Computed values

With r2SCAN, we obtain for trigonal CSiSn (P$\bar{3}$m1) (ε_[1$\bar{1}$00] = +3%, uniaxial) an a-axis length of 3.731 angstrom, a c of 9.240 angstrom, a ρ of 4.821 g/cm³, a ⟨d$_{NN}$⟩ of 2.040 angstrom, a minimum first-shell coordination distance d$_{min}$ of C of 1.558 angstrom and a d$_{max}$ from C to its first coordination shell of 1.558 angstrom.

Calculations on tetragonal GeNb$_{2}$Sb$_{2}$Si (P$\bar{4}$m2) with r2SCAN yield an a-axis length of 3.691 angstrom, a c of 8.233 angstrom, a ρ of 7.848 g/cm³, a ⟨d$_{NN}$⟩ of 2.730 angstrom and a Si–neighbour distance averaged over the 8 closest atoms of 2.663 angstrom.

With r2SCAN, we obtain for hexagonal CdMgTe$_{3}$Zn (P6$_{3}$mc) an a-axis length of 4.500 angstrom, a c of 22.27 angstrom, a ρ of 4.975 g/cm³ and a ⟨d$_{NN}$⟩ of 2.730 angstrom.

Calculations on orthorhombic B$_{3}$NP$_{2}$ (Imm2) (ε_[010] = -3%, uniaxial) with r2SCAN yield an a-axis length of 3.010 angstrom, a b-axis lattice constant of 8.764 angstrom, a c of 4.276 angstrom, a ρ of 3.191 g/cm³, a ⟨d$_{NN}$⟩ of 1.713 angstrom and a minimum first-shell coordination distance d$_{min}$ of B of 1.563 angstrom.

With r2SCAN, we obtain for rhombohedral CaGaRhSr (R3m) an a-axis length of 4.260 angstrom, a c of 23.43 angstrom, a ρ of 4.064 g/cm³ and a ⟨d$_{NN}$⟩ of 2.819 angstrom.

With r2SCAN, we obtain for cubic AlNY$_{3}$ (Pm$\bar{3}$m) (-0.8% (111) biaxial strain) an a-axis length of 4.750 angstrom, a ρ of 4.768 g/cm³, a ⟨d$_{NN}$⟩ of 2.569 angstrom, a minimum first-shell coordination distance d$_{min}$ of N of 2.375 angstrom, a d$_{max}$ from N to its first coordination shell of 2.375 angstrom and an ε$_{zz}$ (z normal to the (111) plane) of 0.404 %.

With r2SCAN, we obtain for tetragonal Hf$_{3}$Pd$_{2}$Zr (P4mm) an a-axis length of 3.280 angstrom, a c of 10.86 angstrom, a ρ of 11.94 g/cm³ and a ⟨d$_{NN}$⟩ of 2.876 angstrom.

Calculations on vacancy-ordered double perovskite Cl$_{6}$Rb$_{2}$Sn (Fm$\bar{3}$m) with r2SCAN yield an a-axis length of 10.18 angstrom, a ρ of 3.163 g/cm³, a ⟨d$_{NN}$⟩ of 2.704 angstrom, a minimum first-shell coordination distance d$_{min}$ of Sn of 2.448 angstrom and a d$_{max}$ from Sn to its first coordination shell of 2.448 angstrom. When Cl6Rb2Sn (Fm-3m) is measured, a = 10.12 Å (K2PtCl6 type (J11)).

With r2SCAN, we obtain for orthorhombic Cu$_{2}$S$_{3}$Sn (Imm2) an a-axis length of 3.877 angstrom, a b-axis lattice constant of 11.49 angstrom, a c of 5.382 angstrom, a ρ of 4.737 g/cm³ and a ⟨d$_{NN}$⟩ of 2.318 angstrom. Measurements on Cu2S3Sn (ZnS type, F-43m) find a density of 4.74 g/cm³ (directly measured, not X-ray).

Calculations on tetragonal AlNi$_{6}$Zr (P4/mmm) (-3% (110) biaxial strain) with r2SCAN yield an a-axis length of 3.664 angstrom, a c of 6.860 angstrom, a ρ of 8.495 g/cm³, a ⟨d$_{NN}$⟩ of 2.453 angstrom, a minimum first-shell coordination distance d$_{min}$ of Ni of 2.433 angstrom and a d$_{max}$ from Ni to its first coordination shell of 2.667 angstrom.

Calculations on rhombohedral GeSc$_{2}$Te$_{4}$ (R$\bar{3}$m) (+1% (0001) biaxial strain) with r2SCAN+rVV10 yield an a-axis length of 4.192 angstrom, a c of 40.66 angstrom, a ρ of 5.417 g/cm³, a ⟨d$_{NN}$⟩ of 2.897 angstrom, a minimum first-shell coordination distance d$_{min}$ of Te of 2.840 angstrom and a d$_{max}$ from Te to its first coordination shell of 3.078 angstrom.

Calculations on cubic AuNNb$_{3}$ (Pm$\bar{3}$m) with r2SCAN yield an a-axis length of 4.241 angstrom, a ρ of 10.66 g/cm³ and a ⟨d$_{NN}$⟩ of 2.296 angstrom.

Calculations on orthorhombic S$_{2}$Sc$_{2}$Te (Immm) (+1.5% (100) biaxial strain) with r2SCAN yield an a-axis length of 3.883 angstrom, a b-axis lattice constant of 5.169 angstrom, a c of 12.82 angstrom, a ρ of 3.635 g/cm³, a ⟨d$_{NN}$⟩ of 2.639 angstrom and a minimum first-shell coordination distance d$_{min}$ of S of 2.568 angstrom.

With r2SCAN, we obtain for orthorhombic Al$_{6}$As$_{5}$P (C222) an a-axis length of 5.644 angstrom, a b-axis lattice constant of 16.93 angstrom, a c of 5.644 angstrom, a ρ of 3.494 g/cm³ and a ⟨d$_{NN}$⟩ of 2.428 angstrom.

Calculations on monoclinic CsInS$_{2}$ (C2/c) with r2SCAN (remark: doubtful: two programs disagree under PBEsol) yield an a-axis length of 8.274 angstrom.

With PBEsol, we obtain for orthorhombic Pb$_{2}$S$_{3}$Sn (Pmmn) an a-axis length of 4.126 angstrom, a b-axis lattice constant of 12.39 angstrom, a c of 5.882 angstrom, a ρ of 6.950 g/cm³ and a ⟨d$_{NN}$⟩ of 2.843 angstrom.

With HSE06, we obtain for rhombohedral Cl$_{6}$Li$_{2}$RbY (R$\bar{3}$) an a-axis length of 6.595 angstrom, a c of 23.62 angstrom, a ρ of 2.245 g/cm³, a ⟨d$_{NN}$⟩ of 2.625 angstrom, a minimum first-shell coordination distance d$_{min}$ of Cl of 2.536 angstrom and a d$_{max}$ from Cl to its first coordination shell of 2.693 angstrom.

Calculations on LaAuGa2 (R-3m) with r2SCAN yield an a-axis length of 4.355 angstrom, a c of 16.22 angstrom, a ρ of 8.886 g/cm³, a ⟨d$_{NN}$⟩ of 2.767 angstrom, a minimum first-shell coordination distance d$_{min}$ of Ga of 2.635 angstrom and a d$_{max}$ from Ga to its first coordination shell of 3.491 angstrom.

With r2SCAN, we obtain for tetragonal GeO$_{8}$SiZr$_{2}$ (I$\bar{4}$m2) (+2% (110) biaxial strain) an a-axis length of 6.662 angstrom, a c of 6.251 angstrom, a ρ of 4.927 g/cm³, a ⟨d$_{NN}$⟩ of 1.766 angstrom, a minimum first-shell coordination distance d$_{min}$ of Zr of 2.104 angstrom and a d$_{max}$ from Zr to its first coordination shell of 2.365 angstrom.

With r2SCAN, we obtain for AlB2-type B$_{2}$Ta (P6/mmm) (ε_[11$\bar{2}$0] = -2%, uniaxial) an a-axis length of 3.076 angstrom, a c of 3.338 angstrom, a ρ of 12.43 g/cm³, a ⟨d$_{NN}$⟩ of 1.979 angstrom, a minimum first-shell coordination distance d$_{min}$ of B of 1.757 angstrom and a d$_{max}$ from B to its first coordination shell of 1.786 angstrom. When unstrained B2Ta (P6/mmm) is measured, a = 3.097, c = 3.225 Å (diffraction) and the density is 12.58 g/cm³.

With r2SCAN, we obtain for monoclinic Al$_{2}$Zr$_{5}$ (C2/m) (at a pressure of 6 GPa) an a-axis length of 9.871 angstrom, a b-axis lattice constant of 4.065 angstrom, a c of 6.953 angstrom, a ρ of 6.114 g/cm³, a ⟨d$_{NN}$⟩ of 2.970 angstrom and a mean bond length between the Zr site and its 12 nearest neighbours of 3.042 angstrom.

Calculations on monoclinic F$_{5}$SiTe$_{2}$ (C2/m) with r2SCAN+D3(BJ) (remark: doubtful) yield an a-axis length of 12.05 angstrom.

Calculations on MoAs2 (C2/m) (+3% uniaxial strain along [001]) with r2SCAN yield an a-axis length of 9.085 angstrom, a b-axis lattice constant of 3.300 angstrom, a c of 7.970 angstrom, a ρ of 7.910 g/cm³, a ⟨d$_{NN}$⟩ of 2.538 angstrom and a minimum first-shell coordination distance d$_{min}$ of Mo of 2.581 angstrom. In the lab, MoAs2 (C2/m) shows a = 9.07, b = 3.3, c = 7.73 Å (powder, X-ray diffraction, on the paper's own axes).

Calculations on tetragonal Cd$_{4}$MgO$_{5}$ (I$\bar{4}$) with r2SCAN yield an a-axis length of 7.829 angstrom, a c of 4.982 angstrom, a ρ of 6.025 g/cm³, a ⟨d$_{NN}$⟩ of 2.082 angstrom and a Cd–neighbour distance averaged over the 4 closest atoms of 2.198 angstrom.